Computed values

| formula | symmetry | case | theory | remark | net moment [μB/atom] | expt. |
|---|---|---|---|---|---|---|
| TiAu2 | I4/mmm, no. 139 | (101) face, d_slab = 6.3 Å | r2SCAN+D3(BJ)-ATM | - | 0.37 | - |
| EuCrO3 | Pnma | - | GGA-PBEsol | not the ground state | 1.80 | - |
| CsMoO3 | P2_1/m, no. 11 | - | GGA-PBEsol | - | 0.20 | - |
| ScCrO3 | Pnma | (001) surface, 7.5 Å film | r²SCAN | not the ground state | 0.60 | - |
| CoMnS3 | P21/m | - | LDA | - | 0.45 | - |
| USbTe | P4/nmm, no. 129 | (100) face, d_slab = 8.5 Å | GGA-PBEsol | - | 0.82 | - |
| Ag2MnCr2S6 | C2/m, no. 12 | (110) face, d_slab = 10.1 Å | HLE16 | - | 0.82 | - |
| UPTe | I4/mmm, no. 139 | - | MS-B86bl | - | 0.52 | saturation moment per atom = 0.4567 μB (5 K, spontaneous moment from easy-axis magnetisation) |
| PuBr3 | Cmcm, no. 63 | - | HSE06+D3(BJ) | - | 1.25 | - |
| Ir2NiO6 | P4_2/mnm, no. 136 | - | BEEF-vdW | - | 0.16 | - |
| FePt2Au | R-3m | (11-20) surface, 4.1 Å film | r2SCAN+rVV10 | - | 1.10 | - |
| TaAu | - | (101) thin film, approximately 12 Å thick, {111} in cubic notation, with vanadium replacing the outermost tantalum | r²SCAN | - | 0.67 | - |